perovskite DyCoO3: theory against experiment

Volume. Calculations give 10.2 Å³/atom with r²SCAN+U, 10.17 Å³/atom with r2SCAN meta-GGA and 10.46 Å³/atom with PBE+U. Measurements give 10.35 Å³/atom (diffraction).